We ran DFT (PBE) on Al5InP6 (Cm, monoclinic) and found that its computed electronic band gap is 1.59 eV.
When a CoFe(11-20) slab (R-3m, rhombohedral) (thickness t = 6.4 Å) is calculated with DFT (PBE), the computed electronic band gap is 0.00 eV. Experiment gives bulk CoFe (phase not stated) a band gap of 0 eV (metallic, no gap).
When rubidium magnesium chloride (RbMgCl3) (P63/mmc, hexagonal) is calculated with HSE06 hybrid DFT, the computed electronic band gap is 6.27 eV.
When a B2 cesium iodide(110) slab (thickness t = 15.9 Å) is calculated with DFT-LDA, the computed electronic band gap is 3.33 eV. When bulk CsI (Pm-3m) is measured, the band gap is 6.2 eV.
We ran HSE06@PBE on the (11-20) surface of ferroelectric LiNbO3 (R3c) (10.3 Å film) and found that its computed electronic band gap is 5.07 eV. When bulk LiNbO3 (R3c) is measured, the optical gap is 3.83 eV (optical absorption).
We ran r2SCAN meta-GGA on ordered In0.75Ga0.25Se (I-42m, tetragonal) and found that its computed electronic band gap is 0.00 eV.
When a trirutile zinc antimonate(100) slab (thickness t = 9.4 Å) is calculated with rev-vdW-DF2, the computed electronic band gap is 1.38 eV. In the lab, ZnSb2O6 (P42/mnm) shows an optical gap of 3.38 eV (the weak onset of a forbidden direct transition, at an unstated temperature, from a Tauc plot, on a single crystal).
We ran r2SCAN meta-GGA on a ScAuGe(11-20) slab (P63mc, hexagonal) (thickness t = 8.7 Å) (remark: doubtful: the gap is so narrow that the bands may be crossed or inverted) and found that its computed electronic band gap is 0.14 eV.
When a HfCoSi(110) slab (F-43m, cubic) (thickness t = 10.2 Å) is calculated with rev-vdW-DF2, the computed electronic band gap is 0.00 eV.
We ran DFT-LDA on ordered W0.75Mo0.25S1.5Se0.5 (Cm, monoclinic) and found that its computed electronic band gap is 0.74 eV.
When PbSiGe2 (Cm, monoclinic) is calculated with r2SCAN meta-GGA, the computed electronic band gap is 0.00 eV.
We ran HSEsol on ordered PbS0.6Se0.2Te0.2 (R3m, rhombohedral) and found that its computed electronic band gap is 0.66 eV.
When a (11-20) slab of alumina (Al2O3) (R3m, rhombohedral) (thickness t = 6.0 Å) is calculated with DFT-LDA, the computed electronic band gap is 4.05 eV. In the lab, bulk Al2O3 (α (sapphire), R-3c) shows a band gap of 8.8 eV.
When ordered Sn0.375Si0.625 (P1, triclinic) is calculated with SCAN, the computed electronic band gap is 0.41 eV.
When RbO3Br (R3m, rhombohedral) is calculated with HSE06@PBE, the computed electronic band gap is 5.36 eV.
When YScNb2O8 (P2) is calculated with B3LYP, the computed electronic band gap is 5.19 eV.
When an ultrathin sheet of SnPtSe2S2 is calculated with rev-vdW-DF2, the computed electronic band gap is 0.81 eV.
We ran rVV10 on Sn3S4Se2 (C2/m, monoclinic) and found that its computed electronic band gap is 0.74 eV.
We ran optB86b-vdW on BiSbSe2Te (R3m) and found that its computed electronic band gap is 0.34 eV. Experimentally, BiSbSe2Te (phase not stated) has a band gap of 0.3 eV (single crystal, approximate, bulk gap of topological insulator).
We ran optB86b-vdW on a GaVC2(11-20) slab (R3m, rhombohedral) (thickness t = 9.8 Å) and found that its computed electronic band gap is 0.56 eV.
When SiSeS (I212121, orthorhombic) is calculated with PBEsol+D3 (remark: doubtful: it relaxed to a cell whose proportions differ from the given one's by over 8%), the computed electronic band gap is 2.17 eV.
When the (0001) surface of D019 WIr3 (P63/mmc) (11.0 Å film) is calculated with DFT-LDA, the computed electronic band gap is 0.00 eV.
We ran PBE0@PBE on CdSnSi2O7 (C2) and found that its computed electronic band gap is 5.38 eV.
When PdNiGeSi (Pmn21, orthorhombic) is calculated with r2SCAN meta-GGA, the computed electronic band gap is 0.00 eV.